First-principles data

Zn₆Se₅Te (P3m1, no. 156)
functional: PET-MAD-S 1.6 (machine-learned potential)
volume: 23.7 Å³/atom

Ni₂SiO₄ spinel, +1.6% equibiaxial strain in (110)
functional: r2SCAN
largest spin moment on one atom: 1.686 μB
energy relative to the unstrained cell: 5.692 meV/atom
mean in-plane stress, positive in tension: 6.046 GPa
measured: unstrained Ni2SiO4 (Pnma): ordered moment 2.03 μB (for Ni, 2 K, neutron powder diffraction)